monoclinic HfTa2Pt2S10 in C2/m, ε_biax = +1.5% in the (100) plane
functional: r2SCAN+D3(BJ)
volume: 20 Å³ per atom

tetragonal W2SiP in P4mm
functional: HSE06
volume: 14 Å³ per atom

tetragonal AgZnBiO4 in I-4
functional: PBEsol
volume: 16 Å³ per atom

tetragonal Rh2Ni4AlGe5 in I4/mmm
functional: HSE06
volume: 13 Å³ per atom

rhombohedral BiFeO3 in R3c
functional: PBEsol0
volume: 12 Å³ per atom
lab value: volume = 12.46 Å³/atom (298 K, diffraction)

trigonal Ca3Ag2 in P-3m1
functional: PET-MAD-S 1.6 (machine-learned potential)
volume: 30 Å³ per atom

tetragonal ordered Mg0.4Cd0.6Te in I-4m2
functional: OFR2
volume: 34 Å³ per atom

Hg2AsI2 in P-1, at 4 GPa
functional: LDA
volume: 26 Å³ per atom

triclinic SnHfSiGeO7 in P1, uniaxially strained by -3.6% along [001]
functional: PBEsol
volume: 13 Å³ per atom

monoclinic Al2SSe2 in Cm
functional: TM
volume: 23 Å³ per atom

titanium dioxide-II in Pbcn, uniaxially strained by -1.2% along [010]
functional: PBEsol+U
volume: 10 Å³ per atom
lab value: unstrained TiO2 (P42/mnm): volume = 10.41 Å³/atom (diffraction)

tetragonal CuHg2AlTe4 in I-42m
functional: MACE-MPA-0 (machine-learned potential)
volume: 33 Å³ per atom

tetragonal Zn2SnSiSb4 in I-4
functional: PBEsol
volume: 29 Å³ per atom

Heusler NbCo2Al in Fm-3m, ε_biax = +0.8% in the (001) plane
functional: r2SCAN
volume: 13 Å³ per atom

Ag5Sn in R32
functional: r2SCAN
volume: 18 Å³ per atom

trigonal Rb2KBr3 in P-3m1
functional: PBEsol
volume: 38 Å³ per atom

monoclinic Al3PAsSb in Cm, pressurized to 1.5 GPa
functional: PET-OMAD-S (machine-learned potential)
volume: 23 Å³ per atom

AlGaN2 in Pmc21
functional: r2SCAN
volume: 11 Å³ per atom

trigonal Hf2Ti2CN3 in P-3m1
functional: r2SCAN
volume: 11 Å³ per atom

Y2Se3 in C2/m
functional: r2SCAN
volume: 29 Å³ per atom

monoclinic PdAlTe4 in C2/m, ε_biax = -2.4% in the (001) plane
functional: optB88-vdW
volume: 26 Å³ per atom

tetragonal TaRhAu2 in P4/mmm
functional: TM
volume: 16 Å³ per atom

rhombohedral Sc3AsSe3Te3 in R3m
functional: BEEF-vdW
volume: 29 Å³ per atom

full-Heusler FeCo2Ga, uniaxially strained by +1.5% along [111]
functional: r2SCAN
volume: 11 Å³ per atom
lab value: unstrained FeCo2Ga (Fm-3m): volume = 11.80 Å³/atom (diffraction)

monoclinic In3Al3As4Sb2 in Cm
functional: HISS+SOC
volume: 27 Å³ per atom

tetragonal HfRh2Cu in P4/mmm
functional: rev-vdW-DF2
volume: 15 Å³ per atom

cubic Rb2PdAgF6 in Fm-3m
functional: SevenNet-l3i5 (machine-learned potential)
volume: 17 Å³ per atom

MnAu2Ga in Fm-3m
functional: r2SCAN
volume: 16 Å³ per atom

tetragonal Rb2NaTeH in P4/mmm
functional: PET-OMat-S (machine-learned potential)
volume: 32 Å³ per atom

AgGaZn5 in P4/mmm
functional: HISS+SOC
volume: 17 Å³ per atom

InAl2BN4 in P-42m, at 2.5 GPa
functional: r2SCAN
volume: 10 Å³ per atom

B19 WIr, ε_biax = -0.8% in the (001) plane
functional: LDA
volume: 14 Å³ per atom
lab value: unstrained WIr (Pmma): volume = 14.78 Å³/atom (diffraction)